{"formula": "hafnium tantalum carbide (Hf2Ta3C5)", "sg": "R-3m", "case": "substitutional oxygen on the carbon site (OC) (site 2 of 3), 20% O doping", "xc": "rev-vdW-DF2", "density of states within about 0.4 eV of the Fermi level [states/eV per atom]": 0.347}
{"formula": "Sn3GeO8", "sg": "I-42m", "xc": "MACE-MPA-0+D3(BJ) (machine-learned potential)", "volume [Å³/atom]": 11.0}
{"formula": "hafnium titanium tin oxide (Hf2TiSnO8)", "sg": "Immm", "xc": "DFT-PBEsol", "formation energy [eV/atom]": -2.93}
{"formula": "AuCu3Sn4", "sg": "C2/m", "xc": "DFT-PBE", "formation energy [eV/atom]": -0.07}
{"formula": "CrSiTe3", "case": "neutral Cr-on-Si antisite in a sheet, 30-atom cell", "xc": "hybrid DFT (HSE06)", "remark": "doubtful: the step to a band edge, which was taken from another method's bands, may not hold here", "electron affinity [eV]": 4.99}
{"formula": "HfGeSnSiO8", "sg": "I-4m2", "xc": "DFT (LDA)", "remark": "doubtful", "hole mass (harmonic mean over directions) [m_e]": 1.793}
{"formula": "indium arsenide", "sg": "Pa-3", "case": "(001) facet, thickness t = 7.5 Å", "measured": "InAs (cubic, F-43m): electron affinity = 4.9 eV", "xc": "HSE03", "remark": "doubtful: the cells may differ in a second way, such as a distortion that only some of them made, so their differences needn't come from the stated change", "electron affinity [eV]": 3.85}
{"formula": "zinc chromite", "sg": "I4_1/amd", "case": "neutral vacancy on the oxygen sublattice (VO), 28-atom host supercell, chemical potentials taken from the elemental phases", "xc": "DFT (r2SCAN)", "formation energy [eV]": 5.28}
{"formula": "gallium oxide", "sg": "R-3", "case": "(11-20) facet, thickness t = 5.1 Å", "xc": "DFT-PBE", "mean distance to the nearest neighbour [Å]": 1.855, "distance between the film's outermost nuclei [Å]": 4.417, "shortest distance between two atoms [Å]": 1.804}
{"formula": "RuCuAl4", "sg": "I422", "case": "(100) surface, 11.9 Å film", "xc": "DFT-PBEsol", "surface energy [J/m2]": 1.84}
{"formula": "Zn2NCl", "sg": "Pna2_1", "measured": "band gap = 3.21 eV", "xc": "hybrid DFT (HSE06)", "calculated band gap [eV]": 3.51}
{"formula": "cubic gallium nitride", "case": "(110) facet, thickness t = 8.0 Å", "measured": "bulk GaN (zincblende, F-43m): band gap = 3.23 eV (298 K)", "xc": "DFT-PBE", "calculated band gap [eV]": 1.40}